K3AuSe2 (potassium gold selenide) [R-3c] | r2SCAN | V/N: 34.9 Å³ per atom; vs experiment: volume 34.49 Å³/atom (diffraction)
ordered Al0.5In0.5NbO4 [Cm] | LDA (remark: doubtful) | electron effective mass: 2.12 m₀
GeO2 [Cc] | PBEsol | heat of formation: -1.64 eV/atom; vs experiment: GeO2 (phase not stated): formation enthalpy -580 kJ/mol, or -2.004 eV/atom (298 K)
Sc2Rh4ZnGa intermetallic [P4/mmm] | optB88-vdW | average DOS within approximately ±0.2 eV of the Fermi level: 0.318 states/eV per atom